{"formula": "B3 aluminum antimonide", "xc": "DFT-PBEsol", "cell volume per atom [Å³ per atom]": 30, "experiment": "volume 28.86 Å³/atom (diffraction)"}
{"formula": "SnS2", "case": "sheet, two layers, turned 180°, S over S", "xc": "DFT (LDA)", "bilayer binding energy [J/m2]": 0.079}
{"formula": "ordered In0.5Ga0.5As0.25Sb0.75", "sg": "Pmm2, orthorhombic", "xc": "MACE-MPA-0+D3(BJ) (machine-learned potential)", "cell volume per atom [Å³ per atom]": 30}
{"formula": "lead chloride (PbCl2)", "case": "two-dimensional crystal, 2L, parallel, top-layer Cl over bottom-layer Pb", "xc": "DFT-PBEsol", "ionization energy [eV]": 7.3}
{"formula": "Na2Zn3Te4", "sg": "P-43m, cubic", "xc": "PET-OMAD-S (machine-learned potential)", "cell volume per atom [Å³ per atom]": 30}
{"formula": "ordered SnS0.25Se0.25Te0.5", "sg": "Pm, monoclinic", "xc": "rSCAN", "remark": "doubtful: it includes the strain energy of another functional's geometry", "heat of formation [eV/atom]": -0.3}
{"formula": "ordered Sn0.5Ge0.5Se0.5S0.5", "sg": "Cm, monoclinic", "case": "superlattice with 2/2 periodicity", "xc": "DFT-PBEsol", "cell volume per atom [Å³ per atom]": 23}
{"formula": "ordered NiPdSi0.5Ge1.5", "sg": "Pm, monoclinic", "case": "superlattice with 1/1 periodicity", "xc": "DFT (r2SCAN)", "Ni–neighbour distance averaged over the 10 closest atoms [angstrom]": 2.588, "Pd–neighbour distance averaged over the 10 closest atoms [angstrom]": 2.687}